Computed values

formula, symmetry, system, method, remark, result, experiment
Bi-IV, Cmce, "biaxial ε∥ = -2.25%, (010) plane", DFT (PBEsol), -, volume 30.2 Å³ per atom, unstrained Bi (R-3m): volume = 35.38 Å³/atom (diffraction)
CdHg3Te4, I-42m, +2% biaxial strain in the (100) plane, r2SCAN meta-GGA, -, volume 35.8 Å³ per atom, -
Co6Sn5Al, Cmmm, "biaxial ε∥ = +1.2%, (010) plane", HSE06 hybrid DFT, -, density of states within about 0.4 eV of the Fermi level 0.195 states/eV per atom; spin polarisation near the Fermi level 15.41 %; largest spin moment on one atom 1.195 μB, -
Fe6CSi2, P-62m, FM ordering, HSE06 hybrid DFT, -, computed band gap 0.00 eV, -
BiMnO3, C2/c, opposite spins on successive (100) layers, AM05, doubtful: it includes the strain energy of another functional's geometry, energy relative to the ferromagnetic start 125.6 meV per Mn atom, -
CsRbK2Pt2Te4, C2, "biaxial ε∥ = -1%, (010) plane", DFT (PBEsol), -, "energy relative to the unstrained cell 1.420 meV/atom; mean in-plane stress, positive in tension -0.678 GPa", -
SrCaAu2Al2, P-3m1, -, HSE06 hybrid DFT, -, computed band gap 0.00 eV, -
cubic BaFeO3, -, +1.2% uniaxial strain parallel to [001], DFT-LDA, -, computed band gap 0.00 eV, -
BiSc3O6, R-3, -, rSCAN, -, formation energy -3.12 eV per atom, -
RuCo5Cu2, P-6m2, -, r2SCAN meta-GGA, -, density of states within about 0.2 eV of the Fermi level 0.847 states/eV per atom; spin polarisation near the Fermi level -51.94 %; largest spin moment on one atom 1.857 μB, -
La2OS2, P4/nmm, -, r2SCAN+D3(BJ), -, density 4.963 g/cm³; mean distance to the nearest neighbour 2.580 Å; lattice constant a 4.092 Å; lattice constant c 14.30 Å; mean distance from the La site to its first shell of neighbours 2.652 Å, -
AlIrLi2, I4/mmm, at the lattice parameters of MgIrLi2, DFT-LDA, doubtful, density of states within about 0.2 eV of the Fermi level 0.358 states/eV per atom; mean Fermi velocity 6.898 10⁵ m/s, -
CuLuTe2, R-3m, -, r2SCAN meta-GGA, -, electron effective mass 0.27 electron masses, -
K2NiPbO4, P2/m, opposite spins on successive (100) layers, HISS, doubtful: it includes the strain energy of another functional's geometry, energy relative to the ferromagnetic start -0.35 meV per Ni atom, -
K2NiF4-type Ca2GeO4, I4/mmm, "+1.5% uniaxial strain along [110], other dimensions held", LC-ωPBE, -, computed smallest direct gap 11.10 eV, -
Mn3Co4Al, Cmmm, "biaxial ε∥ = +0.75%, (001) plane", MACE-MPA-0 (machine-learned potential), -, "energy relative to the unstrained cell 1.114 meV/atom; mean in-plane stress, positive in tension 2.025 GPa", -
Ba2Pd3O5, Cmmm, -, DFT (PBEsol), -, formation energy -1.38 eV per atom, -
Cd4ZnS3Te2, Cm, -, DFT (PBEsol), -, formation energy -0.52 eV per atom, -
CsRbPdC2, P3m1, -, OFR2, -, formation energy -0.02 eV per atom, -
C15H10O2, P-1, at 0.5 GPa, PET-OMat-S+D3(BJ) (machine-learned potential), -, lowest optical phonon at the zone centre (negative if imaginary) 46.60 cm⁻¹, -
15R-ZnS, R3m, -, r2SCAN meta-GGA, -, electron effective mass 0.20 electron masses, ZnS (phase not stated): electron mass = 0.28 m_e (300 K)
GaAl4N2P3, R3m, -, PET-MAD-S 1.6 (machine-learned potential), -, volume 16.3 Å³ per atom, -
NbCo3NiAg, Cm, Cm order with 42% unlike pairs, MACE-MPA-0 (machine-learned potential), -, bulk modulus 200 GPa, -
ScTi3N4, P63/mmc, -, r2SCAN meta-GGA, -, formation energy -1.97 eV per atom, -
SbAlB2P4, P3m1, at the lattice parameters of GaAlB2P4, rVV10, -, computed band gap 0.00 eV, -
AuMnZrS4, Imma, -, HSE06 hybrid DFT, -, largest spin moment on one atom 4.153 μB, -
Fe4IrAl5, P4/mmm, -, MS-B86bl, -, density of states within about 0.2 eV of the Fermi level 0.782 states/eV per atom; spin polarisation near the Fermi level -69.69 %; largest spin moment on one atom 0.836 μB, -
In2SnGeTe4, P-1, P-1-ordered, DFT (PBEsol), -, volume 28.8 Å³ per atom, -
Co2TaAl, P4/mmm, at the lattice parameters of Ti2TaAl, DFT-LDA, -, density of states within about 0.2 eV of the Fermi level 0.845 states/eV per atom; mean Fermi velocity 2.109 10⁵ m/s; spin polarisation near the Fermi level -23.57 %; largest spin moment on one atom 0.805 μB, unstrained Co2TaAl (Fm-3m): ordered moment = 0.75 μB (for Co)
Ag2MgSiO4, I-4, under 8 GPa, optB88-vdW, doubtful, hole mass (harmonic mean over directions) 2.452 m_e, -
Ni7Ag4, C2/m, -, DFT (PBEsol), -, volume 12.7 Å³ per atom, -
CsZn4P3, R-3m, -, HSE06 hybrid DFT, -, computed smallest direct gap 1.286 eV, -